We ran GGA-PBEsol on PbSr3S4 (P4/mmm) (remark: without LO-TO splitting) and found that its top optical phonon is 240 cm⁻¹. When calcite (CaCO3) (+0.75% equibiaxial strain in (10-10)) is calculated with GGA-PBEsol (remark: without LO-TO splitting), the top optical phonon is 1430 cm⁻¹. As measured, CaCO3 (calcite, R-3c) has a highest zone-centre phonon of 1440 cm⁻¹ (powder, film, micro-Raman). When SnSb2Te4 (R-3m) (uniaxially strained by -1% along [1-100]) is calculated with r2SCAN+rVV10 (remark: without LO-TO splitting), the top optical phonon is 170 cm⁻¹. Experimentally, unstrained SnSb2Te4 (R-3m) has a highest zone-centre phonon of 160.9 cm⁻¹ (Raman scattering). When WMn2Ga (Fm-3m) is calculated with HSE12 (remark: without LO-TO splitting), the top optical phonon is 219 cm⁻¹. When ordered In0.5Al0.5P0.5Sb0.5 (P222_1) (in the InAlAsSb lattice) is calculated with GGA-PBEsol (remark: without LO-TO splitting), the top optical phonon is 341 cm⁻¹. We ran r²SCAN on Ca2GeSe4 (Ama2) (remark: without LO-TO splitting) and found that its top optical phonon is 294 cm⁻¹. When Nb5Pb3 (Cmmm) is calculated with GGA-PBEsol (remark: without LO-TO splitting), the top optical phonon is 221 cm⁻¹. When TiPt2S2Se4 (P3m1) (-0.5% equibiaxial strain in (0001)) is calculated with rVV10 (remark: without LO-TO splitting), the top optical phonon is 303 cm⁻¹. We ran GGA-PBEsol on WSi3O8 (Immm) (remark: without LO-TO splitting) and found that its top optical phonon is 904 cm⁻¹. We ran GGA-PBEsol on CsK3Cl4 (Cmmm) (remark: without LO-TO splitting) and found that its top optical phonon is 157 cm⁻¹. We ran GGA-PBEsol on ordered HgS0.625Te0.375 (P3m1) (remark: without LO-TO splitting) and found that its top optical phonon is 269 cm⁻¹. We ran HISS on Sn2C (I-4m2) (remark: without LO-TO splitting) and found that its top optical phonon is 695 cm⁻¹.